DFT results

formula & symmetry & theory & result & experimental value \\
\hline
monoclinic Cu2HgSnTe2S2 & #5 & HSE06 & calculated least direct gap 0.56 eV; calculated band gap with spin-orbit coupling 0.47 eV & - \\
Se$_8$S & #5 & HSE06 & calculated least direct gap 1.91 eV; calculated band gap with spin-orbit coupling 1.71 eV & - \\
Sr4IrO6 & R-3c & HSE06 & calculated least direct gap 1.43 eV & - \\
CaBi$_2$O$_6$ & #162 & HSE06 & calculated least direct gap 2.83 eV; calculated band gap with spin-orbit coupling 2.70 eV & - \\
Ca$_4$Al$_6$O$_{12}$(O$_2$) & #42 & HSE06 & calculated least direct gap 4.97 eV; density 2.56 g/cm³ & - \\
In$_3$GaN$_4$ & #121 & r²SCAN & calculated least direct gap 0.26 eV & - \\
BaCe(O$_2$)$_3$ & #200 & HSE06 & calculated least direct gap 2.38 eV; calculated band gap with spin-orbit coupling 2.30 eV & - \\
Ag$_2$Zr(SeO$_3$)$_2$F$_2$ & #64 & HSE06 & calculated least direct gap 4.05 eV; calculated band gap with spin-orbit coupling 4.01 eV; density 5.24 g/cm³; energy above competing phases -11 meV/atom & band gap = 3.12 eV (powder, 295 K, diffuse reflectance) \\
AuRhS$_2$ & #166 & HSE06 & calculated least direct gap 2.32 eV; calculated band gap with spin-orbit coupling 1.53 eV & - \\
HgSe & #62 & HSE06 & calculated least direct gap 1.99 eV; calculated band gap with spin-orbit coupling 1.61 eV & HgSe (F-43m): band gap = 0.0 eV (zero-gap material) \\
CuGaCl$_4$ & #112 & HSE06 & calculated least direct gap 3.83 eV; density 2.81 g/cm³; energy above competing phases -43 meV/atom & - \\
cubic Fe4P12U & Im-3 & r²SCAN & calculated least direct gap 0.45 eV & band gap = 0.05 eV (filled skutterudite, single crystal, transport gap from exp(Eg/2kT) fit, resistivity vs temperature) \\
NaLi$_4$H$_5$ & #166 & HSE06 & calculated least direct gap 4.51 eV & - \\
Mg$_6$Zn$_5$In$_2$Sb$_2$O$_{18}$F$_2$ & #82 & HSE06 & calculated least direct gap 3.37 eV & - \\
SnTe & P213 & HSE06 & calculated least direct gap 1.25 eV; calculated band gap with spin-orbit coupling 1.12 eV & SnTe (Fm-3m): band gap = 0.18 eV; SnTe (rock-salt, Fm-3m): band gap = 0.3 eV (0 K, direct) \\
Li2Mo3Te4 & P-1 & HSE06 & calculated least direct gap 1.50 eV; calculated band gap with spin-orbit coupling 1.30 eV & - \\
MgHg(SH)SCl & #11 & HSE06+D3 & calculated least direct gap 2.48 eV; calculated band gap with spin-orbit coupling 2.49 eV; density 4.45 g/cm³; energy above competing phases 67 meV/atom & - \\
Rb$_2$BeSiO$_4$ & #216 & r²SCAN & calculated least direct gap 5.60 eV & - \\
ZnMnTeO$_6$ & #102 & r²SCAN+U & calculated least direct gap 1.18 eV & - \\
ScVO$_4$ & #13 & HSE06 & calculated least direct gap 3.55 eV & ScVO4 (I41/amd): optical gap = 3.49 eV (77 K, lowest band of the luminescence excitation spectrum) \\
weberite-type Y$_3$TaO$_7$ & #20 & r²SCANh & calculated least direct gap 5.24 eV; calculated band gap with spin-orbit coupling 4.92 eV; density 6.39 g/cm³; energy above competing phases -14 meV/atom & - \\
Ag$_2$Te$_3$O$_8$ & #14 & HSE06 & calculated least direct gap 2.71 eV; calculated band gap with spin-orbit coupling 2.69 eV & - \\
In$_4$GaAs$_5$ & #160 & HSE06 & calculated least direct gap 0.36 eV; calculated band gap with spin-orbit coupling 0.23 eV & Ga0.2In0.8As (alloy, F-43m): band gap = 0.51 eV (film, 300 K, direct; epitaxial single crystal on (100) GaAs, n = 1e17-1e18 cm-3, electroreflectance); In0.8Ga0.2As (alloy, zinc blende, F-43m): band gap = 0.56 eV (film, 77 K, photoluminescence) \\
LiAl$_2$V$_3$O$_8$ & #166 & r²SCAN & calculated least direct gap 0.68 eV & - \\